Computed values

According to PBEsol+SOC, orthorhombic ordered GdP0.75Sb0.25 [#65] has an electronic density of states near the Fermi level (within about 0.2 eV) of 0.131 states/eV per atom, a maximum spin magnetic moment on a single atom of 6.753 Bohr magnetons and a max. abs. orbital moment on a single atom of 0.033 Bohr magnetons.

At the r2SCAN level, trigonal PbPtAsO6 [#149] shows an electronic density of states near the Fermi level (within about 0.2 eV) of 0.362 states/eV per atom.

At the LDA level, cubic PdMn2Cr [#225] (remark: doubtful) shows an electronic density of states near the Fermi level (within about 0.2 eV) of 1.220 states/eV per atom, a mean carrier speed at the Fermi energy of 2.205 10⁵ m/s, a spin polarisation near the Fermi level of -40.28 % and a maximum spin magnetic moment on a single atom of 2.518 Bohr magnetons.

According to OFR2, monoclinic AlInAgMg [#8] (at the lattice parameters of MgAgInGa) has an electronic density of states near the Fermi level (within about 0.2 eV) of 0.267 states/eV per atom and a mean carrier speed at the Fermi energy of 10.02 10⁵ m/s.

According to r2SCAN, tetragonal SnZnBaSi2 [#119] has an electronic density of states near the Fermi level (within about 0.2 eV) of 0.358 states/eV per atom, an unscreened plasma energy averaged over polarisation directions of 4.586 eV, a Drude ħω_p (ab-plane component) of 5.518 eV, a ħω_p,c of 1.486 eV, an orientationally averaged ρλ figure of merit of 18.04 10⁻¹⁶ Ω m² and a ρλ figure of merit for basal-plane transport of 12.71 10⁻¹⁶ Ω m².

According to LDA, ZrTiSe2Te2 [P3m1] (-0.5% uniaxial strain along [11-20]) has an electronic density of states near the Fermi level (within about 0.2 eV) of 0.349 states/eV per atom.

At the r2SCAN level, trigonal Zr3HfC2As2 [#156] shows an electronic density of states near the Fermi level (within about 0.2 eV) of 0.466 states/eV per atom.

At the MS-PBEl level, monoclinic MoVTaP3 [#8] shows an electronic density of states near the Fermi level (within about 0.2 eV) of 0.442 states/eV per atom.

According to PBEsol, tetragonal Al4Ni5Si [#123] has an electronic density of states near the Fermi level (within about 0.2 eV) of 0.383 states/eV per atom.

According to r2SCAN, rhombohedral SnCoLa2 [#160] ((11-20) plane strained biaxially by -1.6%) has an electronic density of states near the Fermi level (within about 0.2 eV) of 0.878 states/eV per atom, a mean carrier speed at the Fermi energy of 2.404 10⁵ m/s, an E_strained − E_unstrained of 2.099 meV/atom and a mean biaxial stress (tension positive) of -0.893 GPa.

At the PBEsol level, monoclinic In2BNP2 [#8] shows an electronic density of states near the Fermi level (within about 0.2 eV) of 0.064 states/eV per atom, a GH of 51.80 GPa, an isotropic Young's modulus in the Voigt–Reuss–Hill (VRH) scheme of 133.4 GPa, a Hill-averaged Poisson ratio of 0.288, a longitudinal wave speed cL in a polycrystal of 5.779 km s⁻¹ and a polycrystalline shear wave velocity of 3.155 km s⁻¹.

According to r²SCAN+SOC, rhombohedral Ti2MgC [#166] has an electronic density of states near the Fermi level (within about 0.2 eV) of 0.522 states/eV per atom and a mean carrier speed at the Fermi energy of 2.904 10⁵ m/s.

According to AM05, rhombohedral Cr2Se3 (dichromium triselenide) [#167] has an electronic density of states near the Fermi level (within about 0.2 eV) of 0.148 states/eV per atom, a spin polarisation near the Fermi level of 99.31 % and a maximum spin magnetic moment on a single atom of 3.063 Bohr magnetons. In experiments on Cr2Se3 (R-3), the ordered moment is 2.6 μB (for Cr, 6.5 K, quoted from the magnetic structure study of Adachi et al.).

At the LDA level, trigonal CV2 [#164] (ε_[11-20] = -2.4%, uniaxial) shows an electronic density of states near the Fermi level (within about 0.2 eV) of 0.542 states/eV per atom, an E_strained − E_unstrained of 6.964 meV/atom and a uniaxial normal stress (compression negative) of -9.317 GPa.

At the r2SCAN level, Mn3N [P-6m2] shows an electronic density of states near the Fermi level (within about 0.2 eV) of 0.657 states/eV per atom and a mean carrier speed at the Fermi energy of 3.426 10⁵ m/s.

At the rSCAN level, rhombohedral Sn2Au [#166] (+2.25% shear deformation between [11-20] and [0001]) shows an electronic density of states near the Fermi level (within about 0.2 eV) of 0.473 states/eV per atom and a mean carrier speed at the Fermi energy of 9.889 10⁵ m/s.